compound & symmetry & case & theory & remark & result & observed \\
\hline
SnGeS$_4$ & Pc & - & PET-MAD-S 1.6 (machine-learned potential) & - & volume 26.0 Å³/atom & - \\
InScSeTe$_2$ & R$\bar{3}$m & lattice parameters set to BiScSeTe$_2$ values & rVV10 & doubtful: the gap is so narrow that the bands may be crossed or inverted & calculated smallest direct gap 0.698 eV & - \\
B$_5$As$_2$P$_3$ & R3m & - & HSE & - & calculated band gap 1.70 eV & - \\
Ge$_4$RuP$_4$ & P1 & (001) in-plane biaxial strain of -1.5% & vdW-DF3-opt2 & - & calculated smallest direct gap 1.201 eV & - \\
SbAs$_2$P$_9$ & P1 & - & LDA & - & density of states within about 0.4 eV of the Fermi level 0.229 states/eV per atom & - \\
Ba$_3$In$_2$As$_2$P$_2$ & C2 & - & GGA-PBEsol & doubtful & static permittivity 22.0 & - \\
CsRbAu$_2$Br$_2$F$_4$ & Cm & - & r²SCAN & doubtful: it relaxed to a cell whose proportions differ from the given one's by over 8% & volume 27.3 Å³/atom & - \\
ScAu$_2$Zn & Fm$\bar{3}$m & - & r²SCAN & - & energy of formation -0.65 eV/atom & - \\
RbKO & P4$_2$/mmc & - & evGW0@PBEsol & - & calculated band gap 2.95 eV & - \\
2H-CuAlO2 & P63/mmc & -1.2% biaxial strain in the (11-20) plane & r2SCAN+D3(BJ)-ATM & - & lowest optical phonon at the zone centre (negative if imaginary) 68.57 cm⁻¹; mean electronic relative permittivity 5.284; long-wavelength refractive index (mean over directions) 2.299 & unstrained CuAlO2 (R-3m): electronic permittivity = 3.6 (single crystal, along c, refractive index from interference fringes) \\
MgSb$_2$ & I4$_1$22 & - & r²SCAN & - & energy of formation -0.26 eV/atom & - \\
Mg$_5$CdTeS$_2$Se$_3$ & Pmm2 & - & LDA & - & energy of formation -1.07 eV/atom & - \\